DFT results

r2SCAN+rVV10 gives KHI (#160) a V/N of 29.6 Å³ per atom. r2SCAN+rVV10 predicts that PaBa₂Na₃S₆ (#12) has a V/N of 26.6 Å³ per atom. r2SCAN predicts that SnSr₂ (#62) has a V/N of 38.3 Å³ per atom. As measured, it has a volume of 37.95 Å³/atom (diffraction). r2SCAN+rVV10 predicts that PaLiNaSe₃ (#11) has a V/N of 24.7 Å³ per atom. r2SCAN gives GaV₂Ta (#123) a V/N of 15.2 Å³ per atom. r2SCAN+rVV10 gives Sr₄SbAsBr₂ (#10) a V/N of 34.4 Å³ per atom. r2SCAN predicts that Ni₄Ti₃P₄ (#71) has a V/N of 12.3 Å³ per atom. r2SCAN predicts that AgCuO2 (P63/mmc) has a V/N of 11.7 Å³ per atom. As measured, AgCuO2 (R-3m) has a volume of 12.39 Å³/atom (diffraction). r2SCAN+rVV10 predicts that ZrTlLiSe₃ (#11) has a V/N of 25.3 Å³ per atom. r2SCAN gives MgHfRh2Ga2 (P-3m1) a V/N of 16.0 Å³ per atom. r2SCAN gives In₂YNa₃O₆ (#12) a V/N of 12.8 Å³ per atom. r2SCAN+rVV10 gives KCeAuTe3 (P21/m) a V/N of 33.7 Å³ per atom. r2SCAN gives InMg₂Ca₆ (#164) a V/N of 34.0 Å³ per atom. r2SCAN predicts that PuAcBaO₆ (#163) has a V/N of 18.5 Å³ per atom. r2SCAN predicts that Ta2O5 (P2/m) has a V/N of 12.6 Å³ per atom. Experimentally, Ta2O5 (Pmmm) has a volume of 12.73 Å³/atom (diffraction). r2SCAN gives CuGe₃P₄ (#31) a V/N of 19.5 Å³ per atom. r2SCAN gives Ca3Mg2Ag6 (Im-3m) a V/N of 23.0 Å³ per atom. r2SCAN gives Ga₂CoY₆ (#189) a V/N of 25.7 Å³ per atom. r2SCAN gives Sr2Ni3PdSn4 (P-4m2) a V/N of 21.3 Å³ per atom. r2SCAN+rVV10 gives CuLaCsCl₅ (#15) a V/N of 32.2 Å³ per atom. r2SCAN+rVV10 predicts that MgCs₂Te₂ (#72) has a V/N of 44.2 Å³ per atom. r2SCAN predicts that GaAu₆Sb₂ (#12) has a V/N of 21.9 Å³ per atom. r2SCAN+rVV10 predicts that CeNa₃Sb₃Se₈ (#166) has a V/N of 27.1 Å³ per atom. r2SCAN+rVV10 gives NaAgPb2Br6 (R3) a V/N of 31.8 Å³ per atom. r2SCAN+rVV10 predicts that SnIn₃K₃Br₈ (#166) has a V/N of 37.3 Å³ per atom. r2SCAN gives Hf₃ScC₂Se₂ (#156) a V/N of 15.9 Å³ per atom. r2SCAN gives Pd₅Ba₂P₄ (#69) a V/N of 20.0 Å³ per atom. r2SCAN gives La2Co3 (Cmce) a V/N of 20.0 Å³ per atom. Experimentally, it has a volume of 19.59 Å³/atom (diffraction). r2SCAN+rVV10 gives InHgRbBr₄ (#12) a V/N of 37.3 Å³ per atom. r2SCAN gives NiAuSn6 (R-3) a V/N of 24.0 Å³ per atom. r2SCAN gives Sn₂Ga₂Ca₃ (#71) a V/N of 27.3 Å³ per atom. r2SCAN predicts that Ag₂PdLa₂ (#38) has a V/N of 25.3 Å³ per atom.